Calculated properties

- lead zirconium titanium oxide (Pb₃ZrTi₂O₉) (space group No. 6), shear strain of +3% between the [100] and [010] directions: r²SCAN average nearest-neighbor distance ⟨d_NN⟩ 2.011 Å, distance from zirconium to the closest atom in its first coordination shell 1.970 Å, maximum distance from Zr to its first-shell neighbors 2.409 Å
- CuGaCl4 (space group P2/m): PBE+D3(BJ) Voigt–Reuss–Hill shear modulus 5.77 GPa, Young's modulus (Voigt–Reuss–Hill average) 15.93 GPa
- Zr₂NS (space group No. 123): GGA-PBE density of electronic states g(E) within roughly 0.2 eV on either side of the Fermi level 0.546 states/eV per atom, average electron speed at the Fermi level 7.796 10⁵ m/s
- CaTaO3 (space group Pm-3m): WC density of electronic states g(E) within roughly 0.2 eV on either side of the Fermi level 0.239 states/eV per atom
- In₄AsN₃ (space group No. 8): r²SCAN volume per atom 18.4 Å³/atom
- cadmium scandium sulfide (CdSc₂S₄) (space group No. 40): MACE-MPA-0 (machine-learned potential) formation enthalpy -1.38 eV atom⁻¹
- intermetallic MoTaW₂ (space group No. 123), same cell size and shape as TiTaW₂: GGA-PBE density of electronic states g(E) within roughly 0.2 eV on either side of the Fermi level 0.378 states/eV per atom, average electron speed at the Fermi level 7.848 10⁵ m/s
- wurtzite AlN (space group No. 186), uniaxially strained by +2% along [0001], zero transverse strain: MEAM (force field) (remark: without LO-TO splitting) maximum zone-center phonon frequency (no LO-TO splitting) 774 cm^-1 [observed: AlN (F-43m): highest zone-centre phonon 646 cm⁻¹ (film, infrared spectroscopic ellipsometry)]
- Al₄SbAs₃ (space group No. 215): rSCAN average electron effective mass 0.19 mₑ
- ZnO (space group P42/mnm), +2% uniaxial strain along [001], other dimensions held: GGA-PBE frequency of the lowest Γ-point optical mode (negative values denote imaginary frequencies) 60.20 cm^-1
- alpha-Cr₂O₃: optB88-vdW total magnetic moment per atom 0.00 μ_B/atom
- AlBN2 (space group P-6m2): r²SCAN+rVV10 volume per atom 11.1 Å³/atom
- intermetallic Ti₂AgCu (space group No. 99), +0.75% (001) biaxial strain: GGA-PBEsol (remark: doubtful: it includes the strain energy of another functional's geometry) strain energy 3.489 meV per atom
- cubic Heusler Mn₃Ge (space group No. 225): PET-OMat-S (machine-learned potential) total energy with respect to the P63/mmc structure -60.60 meV per atom
- tungsten molybdenum telluride (WMoTe₄) (space group No. 51): rVV10 (remark: without LO-TO splitting) maximum zone-center phonon frequency (no LO-TO splitting) 265 cm^-1
- InAs (space group P4/nmm): PBE+D3(BJ) formation enthalpy 0.02 eV atom⁻¹ [observed: InAs (F-43m): formation enthalpy -58.6 kJ/mol (298 K)]
- InB₇P₈ (space group No. 25), pressurized to 1.5 GPa: r²SCAN+D3(BJ) density of electronic states g(E) within roughly 0.4 eV on either side of the Fermi level 0.077 states/eV per atom
- Ga₃PAs₂ (space group No. 44): LDA formation enthalpy -0.36 eV atom⁻¹
- Cr4MoN5 (space group R-3m): MACE-MPA-0 (machine-learned potential) volume per atom 9.1 Å³/atom
- platinum bismuth antimonide (Pt₄Bi₇Sb) (space group No. 146), shear strain of +1.8% between the [11̄00] and [112̄0] directions: SevenNet-l3i5 (machine-learned potential) strain energy 0.359 meV per atom, shear stress 0.245 GPa
- GaBNAs (space group No. 187), uniaxial strain ∥ [112̄0]: -1%: LDA frequency of the lowest Γ-point optical mode (negative values denote imaginary frequencies) 33.33 cm^-1
- molybdenum sulfide (Mo₄S₃) (space group No. 166): PBE+D3(BJ) density of electronic states g(E) within roughly 0.2 eV on either side of the Fermi level 0.711 states/eV per atom
- Cd₃SSe₂ (space group No. 44): GGA-PBE (remark: without LO-TO splitting) maximum zone-center phonon frequency (no LO-TO splitting) 253 cm^-1
- gallium selenide (Ga₂Se₃) (space group No. 167), pressurized to 2 GPa: GGA-PBEsol DOS at E_F 0.014 states/eV per atom
- CdHg2S3 (space group P3m1): MACE-MPA-0 (machine-learned potential) C44 12.63 GPa, Hill-averaged Poisson ratio 0.364, longitudinal sound velocity v_l (polycrystalline) 3.320 km/s, polycrystalline shear wave velocity 1.536 km/s, Debye characteristic temperature from elastic data 172.0 K
- Ba2SrTi3O9 (space group Amm2): GGA-PBEsol formation enthalpy -3.20 eV atom⁻¹
- Na₂GeO₃ (space group No. 36): r²SCAN+D3(BJ) harmonic average of the effective mass of holes over crystal directions 3.396 mₑ
- indium gallium aluminum oxide (InGaAl₂O₆) (space group No. 146): WC calculated E_g (direct) 3.193 eV
- zirconium platinum sulfide (ZrPtS₄) (space group No. 10), shear strain of +6.75% between the [010] and [001] directions: LAK calculated E_g (direct) 1.237 eV
- ZrW₃S₄Se₄ (space group No. 187): optB88-vdW density of electronic states g(E) within roughly 0.4 eV on either side of the Fermi level 0.211 states/eV per atom
- Al₈Te₂Se₃S₃ (space group No. 8), -1.5% (100) biaxial strain: PET-OMAD-S+D3(BJ) (machine-learned potential) volume per atom 23.2 Å³/atom
- zinc arsenide (Zn₃As₂) (space group No. 206), +2% (001) biaxial strain: B3LYP (remark: doubtful: the step to a band edge, which was taken from another method's bands, may not hold here) calculated energy gap 0.16 eV [observed: unstrained Zn3As2 (phase not stated): band gap 0.9 eV]